DFT results

crystal & space group & system & measured & method & remark & result \\
\hline
Co2PdSi2 & P4/mbm & - & - & WC & - & electronic density of states near the Fermi level (within about 0.2 eV) 0.545 states/eV per atom \\
(100) tetragonal BiZrY surface & #129 & 6.5 Å film & - & N12 & doubtful: it includes the strain energy of another functional's geometry & surface energy σ 1.37 J m⁻² \\
hexagonal CoMnGe & #194 & W atom occupying a Ge lattice site (W_Ge), 1 in 12 & - & PBEsol+DMFT & - & long-time d-shell moment in the paramagnet (maximum over sites) 2.796 μB; max. d-shell μ_inst 3.126 μB \\
(010) monoclinic ordered MoP1.5As0.5 surface & #8 & 7.9 Å film & - & PBEsol & - & surface energy σ 2.46 J m⁻² \\
YNbSi & P4/nmm & Ta substituting for Nb, 1 in 8 & - & PET-OMat-S (machine-learned potential) & - & ΔE_sub 0.08 eV \\
(110) orthorhombic AlTi3O surface & #63 & 11.6 Å film & - & HSEsol & doubtful: it includes the strain energy of another functional's geometry & surface energy σ 2.38 J m⁻² \\
Ca2MnPd9 & P4/mmm & neutral H interstitial, 24-atom cell & - & r2SCAN & - & electronic density of states near the Fermi level (within about 0.4 eV) 0.653 states/eV per atom; degree of spin polarisation around E_F -9.86 %; net spin magnetic moment per cell 10.12 μB; maximum local spin moment 4.271 μB \\
TiNbCAs & P-3m1 & - & - & r2SCAN+D3(BJ)-ATM & - & mean atomic volume 13.7 Å³/atom \\
ScCo4Sn2Ge4 & I-42m & (001) surface, 12.4 Å film & - & r2SCAN & - & surface energy σ 1.33 J m⁻² \\
tetragonal Al2Ag6La & #123 & neutral Ag vacancy (V_Ag) (14-fold site), 36-atom cell & - & OFR2 & - & electronic density of states near the Fermi level (within about 0.4 eV) 0.452 states/eV per atom \\
delafossite CoPtO2 & - & - & a = 2.823, c = 17.808 Å (delafossite, hexagonal setting, powder XRD) & r2SCAN & - & lattice parameter a 2.825 Å; c-axis lattice parameter 17.85 Å; theoretical density 11.55 g/cm³; mean nearest-neighbor separation 1.924 Å; average distance from Pt to its 2 nearest neighbors 2.003 Å \\
tetragonal Al3ZnRu2 & #123 & Mg atom occupying a Zn lattice site (Mg_Zn), 1 in 4 & - & r2SCAN & - & lattice parameter a 3.105 Å; c-axis lattice parameter 8.632 Å; ⟨d_NN⟩ (dopant site, 10-fold coordination) 2.749 Å; change in cell volume per atom 1.433 % \\
cubic CuCoTi2 & #225 & Cd atom occupying a Cu lattice site (Cd_Cu), 1 in 8 & - & r2SCAN & - & ΔE_sub 1.15 eV \\
monoclinic Co8RhTa3 & #10 & Nb atom occupying a Ta lattice site (Nb_Ta) (next to 10 Co and 2 Rh), 1 in 6 & - & r2SCAN+SOC & doubtful: it includes the strain energy of another functional's geometry & ΔE_sub 0.32 eV \\
monoclinic ordered Hf0.2Zr0.8C & #12 & neutral O interstitial (O_i), 30-atom cell, from the pure elements & - & HSE06 & doubtful: it includes the strain energy of another functional's geometry & formation energy 0.62 eV \\
stannite-type SnCdCu2S4 & - & - & - & HSE06 & - & calculated HOMO-LUMO gap 1.112 eV \\
(110) cubic BiHgBaRb surface & #216 & 11.9 Å film & - & HSE06 & - & CBM depth below vacuum 1.88 eV \\
(110) orthorhombic CuHf3C surface & #63 & 9.5 Å film & - & HSE12 & - & electronic density of states near the Fermi level (within about 0.2 eV) 0.423 states/eV per atom \\
tetragonal Ga2AgPt2 & #127 & - & - & PBEsol & without LO-TO splitting & highest optical phonon frequency at Γ 256 cm-1 \\
Cu5Ge & C2/m & - & - & BEEF-vdW & - & electronic density of states near the Fermi level (within about 0.4 eV) 0.298 states/eV per atom \\
orthorhombic Zn6Rh3Ta2Hf & #35 & - & - & PBEsol & - & bulk modulus 152 GPa \\
CaC2-type YC2 & - & Ge atom occupying a C lattice site (Ge_C), 1 in 16 & - & OFR2 & - & electronic density of states near the Fermi level (within about 0.4 eV) 0.271 states/eV per atom \\
(110) tetragonal Cu2Ni3Co surface & #99 & 3.5 Å film & - & r2SCAN & - & surface energy σ 2.22 J m⁻² \\
monoclinic AuTlSe & #12 & - & - & r2SCAN & doubtful: the average over energy may be far from the value at the Fermi level itself, and can even change the other way & electronic density of states near the Fermi level (within about 0.4 eV) 0.084 states/eV per atom \\
SrPb2F6 & Immm & - & - & PET-MAD-S 1.6 (machine-learned potential) & - & formation energy from the elements -3.16 eV/atom \\
orthorhombic Pb2Ga3Zn6Sr3Ge & #42 & - & - & r2SCAN & - & average distance from Pb to its 5 nearest neighbors 2.802 Å \\
MgZr2Pt & P4mm & - & - & PBEsol & - & second-order elastic constant C13 79.21 GPa; second-order elastic constant C33 107.3 GPa; second-order elastic constant C44 69.83 GPa; Poisson's ratio (Voigt–Reuss–Hill average) 0.289; polycrystalline longitudinal elastic wave velocity v_l 4.387 km/s; polycrystalline transverse sound velocity 2.388 km/s \\
TiPSe & - & (001)-oriented slab, about 12 Å thick (on the ordered crystal's own axes), with Te for the outermost Se & - & LDA & - & vacuum work function 5.03 eV \\
monoclinic ordered Mg0.25Cd0.75Se0.25S0.25Te0.5 & #8 & - & - & r2SCAN & - & formation energy from the elements -0.82 eV/atom \\
orthorhombic GaCo6Fe5 & #71 & - & - & SevenNet-l3i5 (machine-learned potential) & - & mean atomic volume 11.4 Å³/atom \\
cubic BiInAg & #216 & - & - & r2SCAN+SOC & - & mean atomic volume 27.3 Å³/atom \\
SnGe4Si & Cm & (010) surface, 8.2 Å film, hydrogen-capped & - & HSE12s & - & IP 4.83 eV \\